Computed values

Q: What does B3LYP give for CaAlSiN3 in Cc?
A: The theoretical band gap is 5.1 eV.
When CaAlSiN3 (orthorhombic, Cmc21) is measured, the band gap is 4.91 eV.

Task: estimate the B3LYP result for tetragonal scheelite BiVO4 in I4_1/a, No. 88 (on the r2SCAN structure).
Answer: theoretical band gap 3.6 eV

Q: What does HSEsol give for LiClO4 in Pnma, No. 62?
A: The theoretical band gap is 8.6 eV.

Q: What does r²SCAN+D3 give for spinel MnCr2S4 in Fd-3m, No. 227 (remark: D3 may have made this false)?
A: The theoretical band gap is 1.4 eV.

Task: estimate the CAM-B3LYP result for baddeleyite-type HfO2 (on the r2SCAN structure).
Answer: theoretical band gap 8.9 eV
Experiment gives HfO2 (P21/c) a band gap of 5.7 eV (monoclinic).

Task: estimate the r²SCAN0 result for yttrium aluminum garnet (Y3Al5O12).
Answer: theoretical band gap 7.4 eV
In experiments on it, the band gap is 8.0 eV.

Q: What does B3LYP give for chalcopyrite LiGaTe2 in I-42d?
A: The theoretical band gap is 2.6 eV.
As measured, it has a band gap of 2.41 eV (chalcopyrite, single crystal, 298 K).

Task: estimate the CAM-B3LYP result for demicheleite-(I) (BiSI) in Pnma, No. 62 (on the r2SCAN+rVV10 structure).
Answer: theoretical band gap 5.0 eV
In experiments on it, the optical gap is 1.56 eV (light polarised E parallel to c).

Task: estimate the CAM-B3LYP result for rock salt RbBr (on the r2SCAN+rVV10 structure).
Answer: theoretical band gap 8.3 eV
As measured, it has a band gap of 7.4 eV (rocksalt).

Task: estimate the HSE06+D3 result for HgCdSBr in Cmmm, No. 65.
Answer: theoretical band gap 0.0 eV
Experiment gives HgCdSBr (orthorhombic) a band gap of 2.41 eV.

Task: estimate the QSGW with the vertex result for vacancy-ordered double perovskite Rb2SnBr6 in Fm-3m, No. 225 (on the r2SCAN+rVV10 structure).
Answer: theoretical band gap 3.8 eV

Task: estimate the HSE result for MgIn2S4 in Imma (on the r2SCAN structure).
Answer: theoretical band gap 2.0 eV

Task: estimate the revPBE+D3 result for MgAl2O4 spinel.
Answer: theoretical band gap 5.5 eV

Task: estimate the PBE0 result for rhodochrosite (MnCO3) in R-3c, No. 167.
Answer: theoretical band gap 6.2 eV

Q: What does HISS give for delta-Y2S3 in P21/m (on the r2SCAN structure)?
A: The theoretical band gap is 2.8 eV.
In the lab, it shows a band gap of 2.58 eV (monoclinic).

Q: What does HSE give for Ba2B6O9(OH)4 in P2_1, No. 4?
A: The theoretical band gap is 7.1 eV.

Q: What does B3LYP give for Ba3Gd2P4S16 in Pbcn?
A: The theoretical band gap is 3.8 eV.

Q: What does B3LYP give for yellow-phase CsSnI3 in Pnma, No. 62 (on the r2SCAN+rVV10 structure)?
A: The theoretical band gap is 3.1 eV.

Task: estimate the r²SCANh result for HgCr2S4 in Fd-3m, No. 227.
Answer: theoretical band gap 1.0 eV
As measured, it has an optical gap of 1.4 eV (optical absorption edge).

Task: estimate the PBE0 result for tarapacaite (K2CrO4).
Answer: theoretical band gap 5.5 eV

Task: estimate the AM05 result for Bi6Cu3S10I in Pnma, No. 62.
Answer: theoretical band gap 0.6 eV

Task: estimate the r²SCAN result for Mg7Si4O14(OH)2 in C2, No. 5.
Answer: theoretical band gap 5.4 eV

Task: estimate the optB88-vdW result for wurtzite GaN in P63mc.
Answer: theoretical band gap 1.8 eV
In experiments on it, the band gap is 3.44 eV (hexagonal, 298 K).

Task: estimate the DD-r²SCANH with spin-orbit coupling result for orthorhombic LaGaO3 in Pnma, No. 62 (on the r2SCAN structure).
Answer: theoretical band gap 6.4 eV
In the lab, it shows a band gap of 4.4 eV.